DFT results

When CdHgTe2 (P4/nmm) (2 + 2 superlattice) is calculated with AM05, the density of states within about 0.4 eV of the Fermi level is 0.490 states/eV per atom.

When paramontroseite vanadium(IV) oxide (Pnma) is calculated with PBEsol, the volume is 10.4 Å³/atom. When VO2 (Pnma) is measured, the volume is 11.21 Å³/atom (diffraction).

When Sc4As2BiSb (R-3m) (SL with (m, n) = (1, 1)) is calculated with r²SCAN+rVV10 (remark: doubtful: it includes the strain energy of another functional's geometry), the formation energy is -1.28 eV/atom.

When ordered GeAs0.5P0.5 (Amm2) (SL with (m, n) = (1, 1)) is calculated with SOGGA, the formation energy is 0.00 eV/atom.

We ran BLYP on Cd2HgMgSe4 (I-4) (SL with (m, n) = (1, 1)) and found that its calculated band gap is 0.56 eV.

We ran PBEsol on Pt2Al (I4/mmm) and found that its volume is 14.4 Å³/atom.

We ran PET-OMAD-S (machine-learned potential) on PtPdSe4 (Pca2_1) (SL with (m, n) = (2, 2)) and found that its bulk modulus is 102 GPa.

When GaAlFe2Mn4 (Pmmm) (SL with (m, n) = (1, 1)) is calculated with r²SCAN+SOC, the magnetic moment is 1.79 μB/atom.